Simulation summary

## NiTmSb (space group F$\bar{4}$3m)
DFT-r2SCAN results
cell volume per atom: 20.3 Å3/atom
experiment: volume = 20.26 Å³/atom (diffraction)

## MnK$_{2}$Cl$_{5}$ (space group P4/mmm), transition: Néel
r²SCAN linear response, Monte Carlo results
T_N (linear response): 97 K

## K2PtSbAs (space group P21)
DFT-r2SCAN results
density: 6.05 g/cm3
energy relative to competing phases: 51 meV atom⁻¹
cohesive energy: 3.13 eV per atom

## Co$_{3}$Se$_{4}$O$_{10}$Cl$_{2}$ (space group C2/m)
r²SCAN+U results
cell volume per atom: 15.0 Å3/atom

## CsAgCl2 (space group P4/mbm)
r²SCAN+rVV10 results
density: 4.03 g/cm3
energy relative to competing phases: 44 meV atom⁻¹
cohesive energy: 3.12 eV per atom

## AuAsF$_{8}$ (space group P$\bar{1}$)
r²SCAN+D4 results
cell volume per atom: 14.8 Å3/atom

## K2CuCl3F (space group Amm2)
r²SCAN+rVV10 results
spin polarisation of the current along its most favourable direction: 0.0 %
max. AM spin splitting: 0.00 eV
mean altermagnetic band splitting: 0.000 eV

## N3S4Cl (space group Cmcm)
DFT-r2SCAN results
cell volume per atom: 21.2 Å3/atom

## sodium magnesium fluoride (space group R3c)
PBE0 results
calculated smallest direct gap: 9.82 eV
density: 3.00 g/cm3
energy relative to competing phases: 8 meV atom⁻¹
experiment: NaMgF3 (orthorhombic perovskite, Pnma): density = 3.058 g/cm³ (298 K)

## Fe2CoRh (space group Fm-3m), transition: Curie
PBE linear response, Monte Carlo results
linear-response Curie temperature T$_{C}$: 1323 K

## Ni$_{9}$Ta$_{2}$Mg (space group P$\bar{3}$m1)
DFT-PBEsol results
net spin moment: 0.00 μ_B/atom

## In$_{2}$Sr$_{3}$As$_{4}$ (space group Pnnm)
DFT-r2SCAN results
density: 5.03 g/cm3
energy relative to competing phases: -17 meV atom⁻¹
cohesive energy: 3.47 eV per atom

## AlPtEu (space group Pnma)
DFT-r2SCAN results
density: 9.91 g/cm3
energy relative to competing phases: -11 meV atom⁻¹
cohesive energy: 4.84 eV per atom
DOS at E$_{F}$: 0.91 per eV per atom

## CdCuPt$_{2}$ (space group P4/mmm)
DFT-r2SCAN results
ΔE$_{f}$: -0.28 eV per atom

## P$_{5}$Te (space group C2/m)
r²SCAN+rVV10 results
net spin moment: 0.00 μ_B/atom

## Cu3Hg2S2Cl3 (space group Imm2)
r²SCAN+rVV10 results
cell volume per atom: 21.6 Å3/atom

## TcVPb$_{2}$O$_{6}$ (space group C2/m)
r²SCAN+U results
density: 8.96 g/cm3
energy relative to competing phases: 47 meV atom⁻¹

## CdSiN$_{2}$ (space group I$\bar{4}$2d)
HSEsol results
calculated electronic band gap: 3.11 eV

## rutile-type calcium bromide, NSP calculation
DFT-PBE results
ΔE$_{f}$: -2.05 eV per atom
experiment: CaBr2 (Pnnm): formation enthalpy = -682.8 kJ/mol, or -2.359 eV/atom

## NdLiSe$_{2}$ (space group I4$_{1}$/amd)
DFT-HSE06 results
remark: 4f levels left out
calculated smallest direct gap: 2.24 eV

## AlCuRb$_{2}$Cl$_{6}$ (space group C2)
DFT-PBE results
ΔE$_{f}$: -1.59 eV per atom

## La2(CN2)3 (space group C2/m)
r²SCAN+rVV10 results
cell volume per atom: 14.8 Å3/atom

## ThYb$_{3}$CeO$_{5}$ (space group R3m)
r²SCAN+U results
density: 10.77 g/cm3
energy relative to competing phases: 137 meV atom⁻¹
DOS at E$_{F}$: 0.27 per eV per atom

## TlOH·H$_{2}$O (space group Cmc2$_{1}$)
optB86b-vdW results
net spin moment: 0.00 μ_B/atom